Task: estimate the HSE06+D3 result for CuIn2Se3I (Cm).
Answer: calculated smallest direct band-gap energy Eg,dir 1.35 eV, theoretical density 5.69 g/cm³ and decomposition energy (negative if stable) 18 meV/atom

Q: What does HSE06 give for Be4AsTe2I (I-4)?
A: The calculated smallest direct band-gap energy Eg,dir is 2.72 eV.

Task: estimate the HSE06 result for ReTeSe (P-1).
Answer: calculated smallest direct band-gap energy Eg,dir 1.51 eV

Q: What does HSE06 give for SnTeO5 (P21/c)?
A: The calculated smallest direct band-gap energy Eg,dir is 2.34 eV.

Task: estimate the HSE06 result for K2Tl10U3O15 (Cm).
Answer: calculated smallest direct band-gap energy Eg,dir 2.81 eV

Task: estimate the r²SCAN result for ReGaSi (P4/nmm).
Answer: calculated smallest direct band-gap energy Eg,dir 0.94 eV

Q: What does HSE06 give for chalcopyrite AISe?
A: The calculated smallest direct band-gap energy Eg,dir is 0.93 eV.
Measurements on it find a band gap of 1.24 eV (chalcopyrite, direct).

Task: estimate the HSE06 result for NaPbI3 (P3m1).
Answer: calculated smallest direct band-gap energy Eg,dir 2.17 eV

Q: What does HSE06 give for CaAlSiN3 (calcium aluminum silicon nitride) (Cc)?
A: The calculated smallest direct band-gap energy Eg,dir is 4.76 eV.
Experimentally, CaAlSiN3 (orthorhombic, Cmc21) has a band gap of 4.91 eV.

Task: estimate the HSE06 result for BeCrO4 (beryllium chromate) (I-4).
Answer: calculated smallest direct band-gap energy Eg,dir 4.09 eV

Q: What does r²SCAN give for Ga4Zr3Sn4O20 (C2/m)?
A: The calculated smallest direct band-gap energy Eg,dir is 2.87 eV.

Task: estimate the HSE06 result for NaLiTiF6 (P312).
Answer: calculated smallest direct band-gap energy Eg,dir 7.28 eV

Q: What does HSE06 give for KGeBr3 (potassium germanium tribromide) (R3c)?
A: The calculated smallest direct band-gap energy Eg,dir is 2.33 eV.

Q: What does HSE06 give for TbBS3 (Pna21) (remark: 4f levels left out)?
A: The calculated smallest direct band-gap energy Eg,dir is 3.37 eV.

Task: estimate the optB86b-vdW result for ZrSe2 (zirconium(IV) selenide) (P63/mmc).
Answer: calculated smallest direct band-gap energy Eg,dir 0.97 eV
Measurements on ZrSe2 (P-3m1) find a smallest direct gap of 1.61 eV.

Task: estimate the HSE06 result for Rb3BN2 (I4/mmm).
Answer: calculated smallest direct band-gap energy Eg,dir 2.19 eV

Task: estimate the HSE06 result for Ag3Bi5Br12 (R3).
Answer: calculated smallest direct band-gap energy Eg,dir 2.26 eV

Q: What does HSE06 give for CdTaF7 (Cmcm)?
A: The calculated smallest direct band-gap energy Eg,dir is 7.25 eV.

Q: What does HSE06 give for AgZn2AlS4 (I-42m)?
A: The calculated smallest direct band-gap energy Eg,dir is 3.04 eV, the theoretical density is 3.96 g/cm³ and the decomposition energy (negative if stable) is 11 meV/atom.

Q: What does HSE06 give for Ba2Sc2O5 (Ima2)?
A: The calculated smallest direct band-gap energy Eg,dir is 4.21 eV.

Task: estimate the HSE06 result for SmAgSe2 (P-421m) (remark: 4f levels left out).
Answer: calculated smallest direct band-gap energy Eg,dir 1.77 eV

Q: What does r²SCAN give for hexagonal gadolinium oxysulphide (P-3m1)?
A: The calculated smallest direct band-gap energy Eg,dir is 3.33 eV.
In the lab, it shows an optical gap of 4.6 eV (roughly, at an unstated temperature).

Q: What does HSE06 give for B2PN (P3m1)?
A: The calculated smallest direct band-gap energy Eg,dir is 1.86 eV.

Task: estimate the HSE06 result for Sm2Ti2O7 (Fd-3m) (remark: 4f levels left out).
Answer: calculated smallest direct band-gap energy Eg,dir 4.49 eV
Experiment gives it a band gap of 3.5 eV.